formula	space group	system	method	cell volume per atom [Å³ per atom]	measured
Pt6Te5S	R32, No. 155	-	r²SCAN	21	-
GeSiO4	I41md	+3% biaxial strain in the (001) plane	GGA-PBEsol	9	-
C18H10S4	P-1	at 6 GPa	rVV10	10	-
C20H14S2	P2_1/c, No. 14	at 2 GPa	r2SCAN+D3(BJ)	9	C20H14S2 (P21/c) at ambient pressure: volume = 10.11 Å³/atom (93 K, diffraction)
Ag2CuIn	P3m1, No. 156	-	WC	17	-
V7Mo	I4/mmm, No. 139	-	r²SCAN	14	-
Cu4ZnCdSi2S4Se4	P1, No. 1	-1% uniaxial strain along [010]	MACE-MPA-0 (machine-learned potential)	21	-
Re4S2Se5Te	P3m1, No. 156	-	rev-vdW-DF2	20	-
Ba2IrO4	I4/mmm, No. 139	+1.6% biaxial strain in the (100) plane	r²SCAN	16	-
SrAl2PbO6	R32, No. 155	-	DFT-LDA	10	-
bcc V	-	-2% biaxial strain in the (111) plane	HSE	13	unstrained V (Im-3m): volume = 13.78 Å³/atom (diffraction)
C4H4N2O3	P-1	at 6 GPa	rVV10	8	C4H4N2O3 (P-1) at ambient pressure: volume = 9.08 Å³/atom (150 K, diffraction)
MnAlPb	P4/nmm	-	PET-OMat-S (machine-learned potential)	20	-
BaF2	P4/nmm	-	HSE	18	BaF2 (Fm-3m): volume = 19.86 Å³/atom (diffraction)
As2O3	P-42_1c, No. 114	-	r²SCAN	16	As2O3 (P21/c): volume = 16.34 Å³/atom (298 K, diffraction)
RuNi2Pt2Pd	P4/mmm	+1% biaxial strain in the (001) plane	GGA-PBEsol	13	-